## lime (CaO)
GGA-PBEsol results
cell volume per atom: 13.5 Å^3/atom
lab value: volume = 13.95 Å³/atom (298 K, diffraction)

## Cd2SeS (P-4m2), 1/1 superlattice
r2SCAN+D3(BJ)-ATM results
cell volume per atom: 26.7 Å^3/atom

## α-rhombohedral B, -2.4% biaxial strain parallel to (0001)
MACE-MPA-0+D3(BJ) (machine-learned potential) results
cell volume per atom: 6.7 Å^3/atom
lab value: unstrained B (R-3m): volume = 7.32 Å³/atom (diffraction)

## Zn5CuPt2 (I4/mmm)
SG4 results
cell volume per atom: 13.6 Å^3/atom

## Ba3PtAu2As3 (R32)
SCAN+rVV10 results
cell volume per atom: 26.4 Å^3/atom

## BeMgAsH (P3m1)
HSE results
cell volume per atom: 12.9 Å^3/atom

## PtNiTa3 (Fmm2)
EAM (force field) results
cell volume per atom: 16.1 Å^3/atom

## Al2LiTi3 (Cmmm)
HSE12s results
cell volume per atom: 16.1 Å^3/atom

## NbCu2Ag (P4/mmm)
GGA-PBEsol results
cell volume per atom: 14.3 Å^3/atom

## Sn2La4Ca2CN (I4/mmm)
r2SCAN+rVV10 results
cell volume per atom: 26.3 Å^3/atom

## Al2InAs3 (I-4m2)
PET-OMAD-S (machine-learned potential) results
cell volume per atom: 24.5 Å^3/atom

## TlCs3F4 (R3m), -1% biaxial strain parallel to (0001)
TM results
cell volume per atom: 25.2 Å^3/atom

## SnMn3Ge2 (P6/mmm)
SevenNet-l3i5 (machine-learned potential) results
cell volume per atom: 16.3 Å^3/atom

## Ti3Ta2Zr (P4/mmm)
GGA-PBEsol results
cell volume per atom: 17.9 Å^3/atom

## SnLi2GeS4 (I-42m)
GGA-PBEsol results
cell volume per atom: 19.7 Å^3/atom

## ZnScY2 (P4mm)
HSEsol results
cell volume per atom: 25.5 Å^3/atom

## Hg4CdS3Te2 (Cm)
SG4 results
cell volume per atom: 28.7 Å^3/atom

## rhombohedral Sb2Te3 (R-3m), +0.8% uniaxial deformation along [1-100]
rVV10 results
cell volume per atom: 34.2 Å^3/atom
lab value: unstrained Sb2Te3 (R-3m): volume = 31.97 Å³/atom (302 K, diffraction)

## AlGa2BSb4 (R3m)
r²SCAN results
cell volume per atom: 26.3 Å^3/atom

## BiSbO4 (Cm)
r²SCAN results
cell volume per atom: 15.0 Å^3/atom
lab value: BiSbO4 (C2/c): volume = 12.86 Å³/atom (293 K, diffraction)

## IrZrGe (P-6m2)
MACE-MPA-0 (machine-learned potential) results
cell volume per atom: 17.0 Å^3/atom

## YLiTe2 (P4/mmm)
vdW-DF-cx results
cell volume per atom: 27.8 Å^3/atom

## As3PS6 (P21)
rVV10 results
cell volume per atom: 23.8 Å^3/atom

## TaZrVN3 (P-6)
GGA-PBEsol results
cell volume per atom: 10.8 Å^3/atom

## VCr2 (Fd-3m)
HSE results
cell volume per atom: 12.1 Å^3/atom

## PtRuCaSi2 (I-4m2)
optB86b-vdW results
cell volume per atom: 16.9 Å^3/atom

## Mo3As2P (R32)
GGA-PBEsol results
cell volume per atom: 15.3 Å^3/atom

## Al3NiTi2 (R-3m)
PET-OMat-S (machine-learned potential) results
cell volume per atom: 15.0 Å^3/atom

## Al4P2AsSb (R3m), +1.5% biaxial strain in the (0001) plane
PET-OMAD-S (machine-learned potential) results
cell volume per atom: 23.5 Å^3/atom

## GaAl3Bi4 (P-4m2)
AM05 results
cell volume per atom: 32.5 Å^3/atom

## Cd2Hg2ZnSe5 (R3m)
r2SCAN+rVV10 results
cell volume per atom: 27.4 Å^3/atom

## BaLiP (P-6m2)
rev-vdW-DF2 results
cell volume per atom: 25.2 Å^3/atom